Computed values

1. Sc2Pt4SnSi [Amm2]: r2SCAN meta-GGA N_3d(EF) of Sc in states/(eV·Sc atom) 0.27, N_5d(EF) of Pt in states/(eV·Pt atom) 0.17, N_5s(EF) of Sn in states/(eV·Sn atom) 0.031, N_5p(EF) of Sn in states/(eV·Sn atom) 0.24, N_3p(EF) of Si in states/(eV·Si atom) 0.26
2. Ca3Cd3PdO8 [R-3m]: r2SCAN meta-GGA electron band mass 0.98 m₀
3. iron diselenide [Pa-3, cubic]: r2SCAN meta-GGA band gap pressure coefficient -19.2 meV/GPa, computed volumetric deformation potential of the energy gap 2.38 eV, computed volume deformation potential of the minimum direct band gap 2.23 eV, inverse volume compressibility 124 GPa; vs experiment: FeSe2 (marcasite-type orthorhombic, Pnnm): bulk modulus = 114.1 GPa (single crystal, 300 K, single-crystal X-ray microdiffraction in diamond anvil cell)
4. ordered SnSe0.75S0.25 [Pm, monoclinic]: r2SCAN+rVV10 hole effective mass along [010] 0.24 m₀, m* of holes at 7° from the a-axis 0.48 m₀, hole effective mass at 7 degrees from the direction perpendicular to the ab plane 2.8 m₀